First-principles data

When TaCoTe₂ (P2₁/c) (under an applied pressure of 6 GPa) is calculated with r²SCAN+D3(BJ), the atomic volume is 20.1 Å^3/atom. As measured, TaCoTe2 (P21/c) at ambient pressure has a volume of 22.21 Å³/atom (298 K, diffraction).

When AsSb₅ (Cm) is calculated with MS-B86bl, the electronic density of states near the Fermi level (within about 0.2 eV) is 0.094 states/eV per atom.

We ran PET-OMAD-S (machine-learned potential) on LuCuSn2 (P4/nmm) and found that its Hill-averaged shear modulus G_H is 35.97 GPa, its VRH Young's modulus is 91.97 GPa, its C11 is 126.9 GPa, its C12 is 53.41 GPa, its C13 is 38.41 GPa and its C33 is 111.9 GPa.

We ran MACE-MPA-0 (machine-learned potential) on MgZrCoRh (P4̄2m) (in the MgZrRuRh lattice) and found that its C44 is 52.06 GPa, its isotropic Poisson ratio (VRH) is 0.296, its polycrystalline longitudinal sound velocity is 4.843 km s⁻¹, its polycrystalline transverse sound velocity is 2.609 km s⁻¹ and its Debye temperature (elastic) is 341.5 K.

We ran GGA-PBEsol on Zr3Bi2As (Cmcm) and found that its incompressibility is 107 GPa.

When HfTi2PdNi3P4 (Pm) (at 2 GPa) is calculated with SCAN, the electronic density of states near the Fermi level (within about 0.4 eV) is 0.330 states/eV per atom.

We ran r²SCAN on SrRuFeO₆ (P3̄1c) (-4.5% (0001) biaxial strain, out-of-plane dimension fixed) and found that its magnetic moment per atom is 0.67 μB per atom.

When C6H3Cl3 (C2/c) (-1.6% biaxial strain in the (001) plane) is calculated with PET-OMat-S+D3(BJ) (machine-learned potential), the atomic volume is 14.3 Å^3/atom.

We ran HSE06 on Sr₄P₂ClI (R3̄m) (in the Ca₄P₂ClI lattice) and found that its calculated direct band gap is 1.911 eV.

When Ru₂RhAl (P4/mmm) is calculated with GGA-PBEsol, the Debye temperature (elastic) is 418.7 K.

When In₆GaBi (P4/mmm) ((100) plane strained biaxially by +3%) is calculated with BLYP, the electronic density of states near the Fermi level (within about 0.2 eV) is 0.527 states/eV per atom and the average in-plane normal stress (+ tensile, − compressive) is 0.203 GPa.

When CdGeO₃ (R3̄c) (under an applied pressure of 20 GPa) is calculated with PET-OMAD-S (machine-learned potential), the atomic volume is 9.5 Å^3/atom. In the lab, CdGeO3 (C2/c) at ambient pressure shows a volume of 13.41 Å³/atom (diffraction).